How well do first-principles methods describe C8H8N2Na2O14U (P-1)?

Volume: calculated: r2SCAN+U 10.45 Å³/atom | lab: 10.46 Å³/atom (100 K, diffraction)